* A15 Ta3Au: LDA computed band gap 0.00 eV [measured: band gap 0 eV (A15, a metal, no gap)]
* C8H22N2O20 in P-1, at 3 GPa: rev-vdW-DF2 computed band gap 3.13 eV [measured: C8H22N2O20 (P-1) at ambient pressure: optical gap 4.01 eV]
* Zn2MoO4 in C2/c, uniaxial strain ε = +2.4% along [010]: HSE06 computed band gap 1.17 eV
* IrCo5Pt2 in Amm2: r2SCAN+rVV10 computed band gap 0.00 eV
* CsTlTcFCl5 in P4mm: HSE06 (remark: doubtful: the run may have ended in a false, metastable or unconverged electronic or spin state) computed band gap 0.00 eV
* Ti2Cu3Ru in Cmmm: HSE12s computed band gap 0.00 eV
* γ-brass Au9In4, biaxially strained by -1.5% in the (001) plane: BEEF-vdW computed band gap 0.00 eV
* Ta6HfRu in Cmmm: v2-sregTM computed band gap 0.00 eV
* TiNi3Au2 in Cmmm: PBEsol computed band gap 0.00 eV
* C22H24S2 in P-1, at 2 GPa: HSEsol computed band gap 3.26 eV
* MoCr4In in F-43m: PBEsol computed band gap 0.00 eV
* C12H14Cl2N2O8 in P-1, 4.5 GPa: evGW@r2SCAN computed band gap 6.81 eV
* Zr2Au4Ag3 in C2/m: AM05 computed band gap 0.00 eV
* Mn4Co3Al in Immm: PBEsol computed band gap 0.00 eV
* lithium orthoantimonate in I4/mmm: HSE06 computed band gap 3.52 eV
* BaSr4SnS6 in C2/m: GLLB-SC computed band gap 3.66 eV